First-principles data

## HfZrO4 [P-4m2], -1.5% uniaxial strain along [001]
DFT-PBE results
volume: 11.2 Å³ per atom

## BiSb3SeTe5 [Cm]
MACE-MPA-0+D3(BJ) (machine-learned potential) results
volume: 31.3 Å³ per atom

## ordered Ge0.1Si0.9 [Imm2]
PET-OMAD-S (machine-learned potential) results
volume: 20.3 Å³ per atom

## Cr2PAs [P-6m2]
DFT-PBE results
volume: 14.9 Å³ per atom

## FePd [Pm-3m]
DFT-PBEsol results
remark: not the ground state
volume: 13.5 Å³ per atom

## SnSrHf2O6 [Amm2]
vdW-DF results
volume: 14.8 Å³ per atom

## RuNiSi4 [R-3m], at 8 GPa
DFT-PBEsol results
volume: 13.4 Å³ per atom

## cubic Ag2O [Pn-3m], biaxial ε_∥ = +0.8%, (110) plane
DFT-PBEsol results
volume: 17.3 Å³ per atom
measured: unstrained Ag2O (Pn-3m): volume 17.98 Å³/atom (diffraction)

## In2GaAlP2As2 [Pm], +3.6% biaxial strain in the (010) plane
DFT-PBE results
volume: 26.2 Å³ per atom

## Pb2HfTiO6 [P4/mmm]
DFT-PBE results
volume: 13.5 Å³ per atom

## AgAsO2 [C2], +1.5% strain applied along the [001] axis
PET-OMat-S (machine-learned potential) results
volume: 17.5 Å³ per atom

## ordered Zn0.5Hg0.5S [P-4m2]
PBEsol+D3(BJ) results
volume: 21.6 Å³ per atom